Computed values

formula & space group & measured & method & V/N [Å^3/atom] \\
\hline
LaLuW$_3$O$_{12}$ & Cc & - & PET-OMAD-S (machine-learned potential) & 14 \\
PdNb2Te6 & C2/m & - & optB88-vdW & 29 \\
Y$_3$N$_2$ & R-3m & - & r²SCAN & 19 \\
TaSe2 & C2/m & TaSe2 (P63/mmc): volume 21.75 Å³/atom (diffraction) & rVV10 & 23 \\
Mo$_3$Si$_4$Ge$_2$ & C2 & - & vdW-DF3-opt1 & 14 \\
Sb$_2$OSTe & C2/m & - & SevenNet-0+D3(BJ) (machine-learned potential) & 24 \\
MoNi$_2$Si$_2$ & P4/mbm & - & GGA-PBEsol & 12 \\
YSc3GeBiTe2 & Pm & - & GGA-PBEsol & 25 \\
BaGaAlSeS$_3$ & Aem2 & - & GGA-PBEsol & 26 \\
LiTlZnSe$_2$ & C2/m & - & HSE & 25 \\
Ca$_3$Hg$_2$AsP$_3$ & Cm & - & HSE & 23 \\
Co3Zn & P4/mmm & - & PET-OMat-S (machine-learned potential) & 11 \\
Pb$_3$SnTe$_2$Se$_2$ & C2/m & - & SevenNet-0 (machine-learned potential) & 32 \\
La2FeO4 & I4/mmm & - & PET-OMat-S (machine-learned potential) & 14 \\
WFePt$_2$ & I4/mmm & - & MACE-MPA-0 (machine-learned potential) & 15 \\
Ni$_2$AuInSb & P3m1 & - & GGA-PBEsol & 17 \\
CoNi3Ag2Al6 & I4mm & - & MACE-MPA-0 (machine-learned potential) & 13 \\
GaAlB$_2$P$_4$ & Cm & - & PET-OMat-S (machine-learned potential) & 16 \\
Ca2SnTe3 & Immm & - & HSE & 33 \\
BaAgBi & P4/nmm & BaAgBi (P63/mmc): volume 32.39 Å³/atom (diffraction) & GGA-PBEsol & 32 \\
HfTiSiGeO$_8$ & Imm2 & - & BEEF-vdW & 10 \\
Mn$_7$AsP$_3$ & P-6m2 & - & GGA-PBEsol & 12 \\
Hf$_2$TaCo$_4$Ge$_2$Si$_2$ & Imm2 & - & PET-OMat-S (machine-learned potential) & 14 \\
Hf5Mn4Ru & P4/mmm & - & MACE-MPA-0 (machine-learned potential) & 16 \\
Cu$_2$TiSeTe$_2$ & Cmc2$_1$ & - & MACE-MPA-0 (machine-learned potential) & 22 \\
Al$_4$SnSiSe$_2$ & I-4 & - & GGA-PBEsol & 25 \\
MgCd$_3$STe$_3$ & P3m1 & - & HSE & 32 \\
Zn$_3$Al$_4$Ga & R-3m & - & GGA-PBEsol & 16 \\
ScNbN$_2$ & P6$_3$/mmc & - & GGA-PBEsol & 11 \\
fluorite-type PtSn$_2$ & - & volume 22.25 Å³/atom (diffraction) & r²SCAN+rVV10 & 22 \\
Sr$_2$Pt$_3$Zn$_6$ & P-62m & - & r²SCAN & 20 \\
Ti3RhZn2 & P4mm & - & SevenNet-0 (machine-learned potential) & 16 \\